Computed values

According to r2SCAN+rVV10, orthorhombic Sr3SnSe4 in Cmmm, No. 65 has a cell volume per atom of 29.8 Å³/atom.

According to r2SCAN, FeMoN2 in P63/mmc has a cell volume per atom of 9.7 Å³/atom.

At the r2SCAN level, triclinic Zn7Al22O40 in P1, No. 1 shows a cell volume per atom of 9.4 Å³/atom.

According to r2SCAN, hexagonal CaMo2As2 in P-6m2, No. 187 has a cell volume per atom of 22.7 Å³/atom.

At the r2SCAN level, Ta2NbB6 in P6/mmm shows a cell volume per atom of 9.2 Å³/atom.

At the r2SCAN level, Ba5IrO8 in P-1 shows a cell volume per atom of 18.6 Å³/atom.

At the r2SCAN level, tetragonal AlHf4Ta2N8 in I4/mmm, No. 139 shows a cell volume per atom of 11.4 Å³/atom.

At the r2SCAN level, hexagonal Na2Nb6C3O6 in P6_3/mcm, No. 193 shows a cell volume per atom of 12.2 Å³/atom.

According to r2SCAN, orthorhombic Ti5Ge4 in Pnma, No. 62 has a cell volume per atom of 16.0 Å³/atom.

At the r2SCAN level, hexagonal Sr2PtGa3 in P-6m2, No. 187 shows a cell volume per atom of 25.1 Å³/atom.

At the r2SCAN+rVV10 level, cubic Mg in Fd-3m, No. 227 shows a cell volume per atom of 23.1 Å³/atom. In the lab, Mg (P63/mmc) shows a volume of 23.79 Å³/atom (diffraction).

At the r2SCAN+rVV10 level, trigonal RaZn3O4 in P3_121, No. 152 shows a cell volume per atom of 14.1 Å³/atom.

According to r2SCAN, trigonal Hg4Zr12N11 in P-3m1, No. 164 has a cell volume per atom of 14.1 Å³/atom.

According to r2SCAN, monoclinic LiVO3 in C2/c, No. 15 has a cell volume per atom of 12.9 Å³/atom.

According to r2SCAN, Zr8ON8 in P3m1 has a cell volume per atom of 12.2 Å³/atom.

At the r2SCAN level, orthorhombic LiFeB4 in Pbam, No. 55 (no spin) shows a cell volume per atom of 8.1 Å³/atom.

At the r2SCAN level, trigonal Ni3Ga2Al in P-3m1, No. 164 shows a cell volume per atom of 11.8 Å³/atom.

At the r2SCAN+U level, Rh2MoO6 in P42/mnm shows a cell volume per atom of 10.7 Å³/atom. In the lab, it shows a volume of 10.68 Å³/atom (diffraction).

At the r2SCAN+rVV10 level, monoclinic Na2ScInS4 in P2/m, No. 10 shows a cell volume per atom of 20.3 Å³/atom.

According to r2SCAN, TiRu4AlSi2 in P4/mmm has a cell volume per atom of 12.9 Å³/atom.

According to PBE0, tetragonal Li2LuYO4 in I-4m2, No. 119 has a cell volume per atom of 12.4 Å³/atom.

At the r2SCAN level, monoclinic Ti9O17 in Cm, No. 8 shows a cell volume per atom of 11.3 Å³/atom. Experiment gives Ti9O17 (P-1) a volume of 10.45 Å³/atom (diffraction).

According to r2SCAN, orthorhombic Bi2Re2O9 in Pbcn, No. 60 has a cell volume per atom of 13.2 Å³/atom.

At the r2SCAN level, chalcopyrite ZnSnAs2 in I-42d shows a cell volume per atom of 25.3 Å³/atom. As measured, it has a volume of 25.04 Å³/atom (diffraction).